Calculated properties

Q: What does GGA-PBEsol give for BiSn$_2$ScO$_6$ in P4/mmm?
A: The V/N is 14 Å³/atom.

Task: estimate the GGA-PBEsol result for wurtzite InN in P63mc (+1.5% biaxial strain in the (0001) plane, other dimensions held).
Answer: strain energy per atom 6.209 meV/atom and mean in-plane normal stress in the tension-positive convention 4.540 GPa

Task: estimate the revTPSS result for NiRh in R$\bar{3}$m.
Answer: V/N 12 Å³/atom

Q: What does LDA give for HfPbO4 in Cmmm?
A: The calculated energy band gap is 1.2 eV.

Task: estimate the GW (G0W0@PBE) result for CdTe in P6$_2$22 (remark: doubtful: the step to a band edge, which was taken from another method's bands, may not hold here).
Answer: calculated E$_g$ (direct) 0.724 eV
As measured, CdTe (zincblende, F-43m) has a band gap of 1.49 eV (298 K, direct).

Q: What does SevenNet-0 (machine-learned potential) give for A15 AuTa$_3$ in Pm$\bar{3}$n ((110) in-plane biaxial strain of -3%)?
A: The strain energy per atom is 18.93 meV/atom and the mean in-plane normal stress in the tension-positive convention is -5.658 GPa.

Task: estimate the SevenNet-0 (machine-learned potential) result for AlLaCaO$_4$ in I4mm (remark: without LO-TO splitting).
Answer: highest optical phonon frequency at Γ 689 cm^-1

Task: estimate the GGA-PBE result for TiAl$_2$PbO$_6$ in I$\bar{4}$2m (remark: doubtful).
Answer: reciprocal of the direction-averaged inverse hole effective mass 0.869 m_0

Task: estimate the HSE06@PBE result for Ta$_2$O$_5$ in Pmmn.
Answer: calculated E$_g$ (direct) 4.617 eV
In the lab, Ta2O5 (Amm2) shows a band gap of 4.0 eV (powder, diffuse reflectance).

Q: What does GGA-PBEsol give for TiAs in P63/mmc (-1% biaxial strain in the (0001) plane)?
A: The mean density of states in a window of roughly ±0.2 eV centred on E$_F$ is 0.437 states/eV per atom.

Task: estimate the MACE-MPA-0 (machine-learned potential) result for MoCr$_4$N$_5$ in R$\bar{3}$m.
Answer: minimum optical phonon frequency ω$_{min}$ at the Γ point (imaginary modes negative) -62.69 cm^-1

Q: What does r²SCAN give for ThCr2B6 in Immm (-3% uniaxial strain along [001])?
A: The mean density of states in a window of roughly ±0.2 eV centred on E$_F$ is 0.320 states/eV per atom, the strain energy per atom is 14.57 meV/atom and the σ (uniaxial, tension positive) is -16.72 GPa.